{"compound": "TaB", "space_group": "Cmcm", "system": "neutral B interstitial, 28-atom cell, Ta-rich", "method": "SevenNet-0 (machine-learned potential)", "E_form [eV]": 3.14}
{"compound": "BiSb3Se2Te4", "system": "2D sheet", "method": "PBE", "formation energy [eV atom⁻¹]": -0.21}
{"compound": "Fe6RuOsC8", "space_group": "R3", "method": "vdW-DF-cx", "remark": "doubtful: the gap is so narrow that the bands may be inverted", "hole conductivity effective mass (directional harmonic mean) [m₀]": 1.621}
{"compound": "alpha-PtO2", "space_group": "P-3m1", "system": "2D sheet, 5L", "method": "LDA", "CBM depth below vacuum [eV]": 5.98}
{"compound": "Ba2HfZrO6", "space_group": "P4/mmm", "system": "K substituting for Ba, 25% K", "method": "RPBE", "remark": "doubtful: the moment doesn't fit the electron count, so bands are partly filled on this k-mesh", "M_tot per cell [Bohr magnetons]": 0.674, "maximum site-projected spin moment [Bohr magnetons]": 0.040}
{"compound": "Ge2SiN4", "space_group": "Pm", "system": "substitutional C on the N site (C_{N}) (site 3 of 8), substituted fraction x = 1/16", "method": "PBE+D3(BJ)", "M_tot per cell [Bohr magnetons]": 1, "maximum site-projected spin moment [Bohr magnetons]": 0.590}
{"compound": "Al2BaTe4 (100)", "space_group": "I422", "system": "4.2 Å thick film", "method": "PET-MAD-S 1.6+D3(BJ) (machine-learned potential)", "surface formation energy [J m⁻²]": 0.31}
{"compound": "Sn3SSeTe", "space_group": "P3m1", "method": "PBEsol", "formation energy [eV atom⁻¹]": -0.39}
{"compound": "zinc-blende HgS (110)", "system": "16.6 Å thick film", "method": "PBEsol+D3(BJ)", "ionization energy [eV]": 5.56, "lab value": "HgS (phase not stated): ionisation energy 5.9 eV (photoelectric threshold)"}
{"compound": "PbCdS2", "space_group": "Pmn21", "system": "(100) surface, 5.8 Å film", "method": "LDA", "computed band gap E_g [eV]": 0.68}
{"compound": "NiPtSi2", "space_group": "Pmn21", "method": "WC", "electronic DOS in a window of about ±0.2 eV centered on the Fermi energy [states/eV per atom]": 0.258}
{"compound": "AlInO3", "space_group": "Imma", "method": "vdW-DF", "V/N [Å³ per atom]": 10.7}
{"compound": "Mo2W2Se7Te", "space_group": "Pm", "system": "neutral Mo on the Se site (Mo_{Se}) (site 2 of 7), supercell size: 24 atoms, reference: pure elements", "method": "PET-OMat-S (machine-learned potential)", "remark": "doubtful: it includes the strain energy of another functional's geometry", "E_form [eV]": 4.71}
{"compound": "Ni3Hf", "space_group": "P63/mmc", "method": "PBE", "a-axis length [Å]": 5.274, "unit-cell parameter c [Å]": 4.294}
{"compound": "SnSiGe2", "space_group": "P-4m2", "system": "substitutional As on the Ge site (As_{Ge}), substituted fraction x = 1/16", "method": "PBEsol", "computed energy gap between occupied and unoccupied states [eV]": 0.000}
{"compound": "WC-type NbN", "space_group": "P-6m2", "method": "rVV10", "electronic DOS in a window of about ±0.4 eV centered on the Fermi energy [states/eV per atom]": 0.121}
{"compound": "D019 SnNi3 (0001)", "system": "6.3 Å thick film", "method": "PET-OMat-S (machine-learned potential)", "surface formation energy [J m⁻²]": 1.39}
{"compound": "Sn4KP3O12", "space_group": "R3c", "method": "PBE", "V/N [Å³ per atom]": 18.5, "lab value": "volume 16.74 Å³/atom (293 K, diffraction)"}
{"compound": "HgMg5STe2Se3", "space_group": "Cm", "method": "PBEsol", "hole conductivity effective mass (directional harmonic mean) [m₀]": 0.451, "enthalpy of mixing ΔH_mix from the Cm end members Mg5HgSTe5 and Mg5HgSSe5 [meV/atom]": 20.55}
{"compound": "InKS2", "space_group": "R-3m", "system": "neutral F interstitial defect (F_{i}), supercell size: 28 atoms, reference: pure elements", "method": "PBE+D3", "remark": "doubtful: it includes the strain energy of another functional's geometry", "E_form [eV]": -1.27}
{"compound": "monoclinic NbAlO4 (001)", "system": "6.2 Å thick film", "method": "PET-OMat-S (machine-learned potential)", "surface formation energy [J m⁻²]": 0.66}
{"compound": "ZnCd2Mg2S3Se2", "space_group": "P1", "method": "PBEsol", "V/N [Å³ per atom]": 23.9}
{"compound": "Al2Ga (001)", "space_group": "C2/c", "system": "11.5 Å thick film", "method": "PBE+D4", "remark": "doubtful", "electronic DOS in a window of about ±0.2 eV centered on the Fermi energy [states/eV per atom]": 0.558}
{"compound": "PdHfSi", "system": "(001) surface slab, thickness ≈ 11 Å, Ta substituted for the outermost Si", "method": "LDA", "work function φ [eV]": 3.49}